Task: estimate the r2SCAN result for Cu3Hg (P63/mmc).
Answer: mean atomic volume 13.8 Å³/atom

Q: What does rev-vdW-DF2 give for tetragonal BaMgGe (P4/nmm)?
A: The mean atomic volume is 28.3 Å³/atom.
Experimentally, it has a volume of 28.42 Å³/atom (diffraction).

Q: What does HSE06+D3 give for trigonal HfSnSe4 (P-3m1)?
A: The mean atomic volume is 24.2 Å³/atom.

Task: estimate the r2SCAN+rVV10 result for cubic MgS (magnesium sulfide) (F-43m).
Answer: mean atomic volume 22.5 Å³/atom
Measurements on MgS (Fm-3m) find a volume of 17.61 Å³/atom (diffraction).

Q: What does HSE06 give for KNa2P9 (P1)?
A: The mean atomic volume is 26.4 Å³/atom.

Q: What does r2SCAN+D4 give for orthorhombic Ge19S22 (Amm2)?
A: The mean atomic volume is 24.6 Å³/atom.

Task: estimate the r2SCAN result for tetragonal YZr2N3 (I4/mmm).
Answer: mean atomic volume 12.8 Å³/atom

Task: estimate the r2SCAN result for Mo3AlC (Cmcm).
Answer: mean atomic volume 13.5 Å³/atom

Task: estimate the r2SCAN result for rhombohedral Ca7Ge2Bi2 (R-3m).
Answer: mean atomic volume 33.1 Å³/atom

Q: What does HSE06 give for tetragonal Ba2InHO3 (P4/nmm)?
A: The mean atomic volume is 17.6 Å³/atom.

Q: What does r2SCAN give for cubic Na4Al4Ge12Si7 (I-43m)?
A: The mean atomic volume is 21.6 Å³/atom.

Task: estimate the r2SCAN+rVV10 result for cubic PdSb4O6 (Fd-3m).
Answer: mean atomic volume 15.6 Å³/atom

Task: estimate the r2SCAN+rVV10 result for KAsTeS (Cc).
Answer: mean atomic volume 30.9 Å³/atom

Task: estimate the r2SCAN result for hexagonal LaP (lanthanum phosphide) (P6_3/mmc).
Answer: mean atomic volume 28.4 Å³/atom
When LaP (Fm-3m) is measured, the volume is 27.18 Å³/atom (diffraction).

Q: What does r2SCAN give for cubic Mg3GaN (Pm-3m)?
A: The mean atomic volume is 15.4 Å³/atom.

Task: estimate the r2SCAN result for triclinic Ba2SrAu2Al2O5 (P1).
Answer: mean atomic volume 19.1 Å³/atom

Task: estimate the r2SCAN+U result for orthorhombic CsBaCuO2 (Pnma).
Answer: mean atomic volume 22.5 Å³/atom

Task: estimate the r2SCAN result for cubic GaN (gallium nitride) (Pm-3n).
Answer: mean atomic volume 13.9 Å³/atom
As measured, GaN (P63mc) has a volume of 11.52 Å³/atom (diffraction).

Task: estimate the r2SCAN+rVV10 result for rhombohedral WAsS (R-3m).
Answer: mean atomic volume 18.5 Å³/atom

Q: What does r2SCAN+rVV10 give for NaAgGa2Te4 (I-42m)?
A: The mean atomic volume is 31.6 Å³/atom.

Q: What does r2SCAN give for rhombohedral SnGeSi4 (R-3m)?
A: The mean atomic volume is 22.8 Å³/atom.

Q: What does r2SCAN+U give for orthorhombic Li2CrO3 (Fddd)?
A: The mean atomic volume is 8.1 Å³/atom.

Task: estimate the r2SCAN result for monoclinic KNaSnSi3As6 (C2/c).
Answer: mean atomic volume 26.1 Å³/atom

Q: What does r2SCAN give for ZnSc8Hf6N15 (C2/m)?
A: The mean atomic volume is 11.4 Å³/atom.